Calculated properties

| Crystal | Space group | Functional | Shear modulus of elasticity [GPa] | Young's modulus E [GPa] | experimental value |
|---|---|---|---|---|---|
| Hf8Ba7CsN16 | Amm2 | r2SCAN meta-GGA | 40 | 107 | - |
| AgY5Se8 | C2/m | r2SCAN meta-GGA | 29 | 73 | - |
| Sc3BO2 | P63/mmc | r2SCAN meta-GGA | 85 | 217 | - |
| In2Zr2Si3Te | Cmcm | r2SCAN+rVV10 | 46 | 115 | - |
| Ga2CaTe4 | I-4 | r2SCAN meta-GGA | 8 | 22 | - |
| In4Ni4LaNa | P2/m | DFT (PBEsol) | 26 | 69 | - |
| TaTlO4 | P2/c | r2SCAN meta-GGA | 54 | 145 | - |
| Nb3P2N2 | P-6m2 | r2SCAN meta-GGA | 127 | 322 | - |
| Y4O4NI | P-3m1 | r2SCAN+rVV10 | 51 | 133 | - |
| GdI3 | R-3 | r2SCAN+rVV10 | 7 | 17 | - |
| C11b NbSi2 | - | r2SCAN meta-GGA | 140 | 334 | NbSi2 (P6222): shear modulus 153.2 GPa (single crystal, resonant ultrasound spectroscopy), Young's modulus 362.8 GPa (single crystal, resonant ultrasound spectroscopy) |
| Ga2Fe3 | C2/m | r2SCAN meta-GGA | 51 | 137 | - |
| C8O15S | P1 | r2SCAN+rVV10 | 4 | 10 | - |
| GaInO3 | Pna21 | r2SCAN meta-GGA | 52 | 139 | - |
| Ac2Si2S7 | P21/c | r2SCAN meta-GGA | 22 | 58 | - |
| ZrC8 | P6/mmm | r2SCAN meta-GGA | 129 | 323 | - |
| Zr3Ba8Sb4O24 | Pm-3m | r2SCAN meta-GGA | 88 | 217 | - |
| PdLa2 | Fd-3m | r2SCAN meta-GGA | 14 | 38 | - |
| Co2Ni | P-3m1 | r2SCAN meta-GGA | 104 | 270 | - |
| Ta4CsTe6 | P-1 | r2SCAN+rVV10 | 17 | 42 | - |
| ScSr2O3F | P4/nmm | r2SCAN meta-GGA | 50 | 130 | - |
| thulium aluminum garnet (Al5Tm3O12) | - | r2SCAN meta-GGA | 118 | 295 | - |
| GaAl3O6 | R-3 | r2SCAN meta-GGA | 145 | 366 | - |
| Ag5Cu3Pt8 | R-3m | r2SCAN+rVV10 | 68 | 183 | - |
| Lu2MgHfO6 | R-3 | r2SCAN meta-GGA | 79 | 204 | - |
| ReSb5O12(SO4)4 | R3 | r2SCAN+rVV10 | 48 | 110 | - |
| Y7NaSi8 | Pmmn | r2SCAN meta-GGA | 59 | 142 | - |
| AlBiO3 | I4/m | r2SCAN meta-GGA | 56 | 138 | - |
| Cd3TeI4 | I-4m2 | r2SCAN+rVV10 | 7 | 18 | - |
| Mo2HfY2Ge4 | P21/c | r2SCAN meta-GGA | 93 | 229 | - |
| Sc15GdBa16O40 | P1 | r2SCAN meta-GGA | 46 | 120 | - |
| Ca3B2N4 | Cmce | r2SCAN meta-GGA | 48 | 123 | - |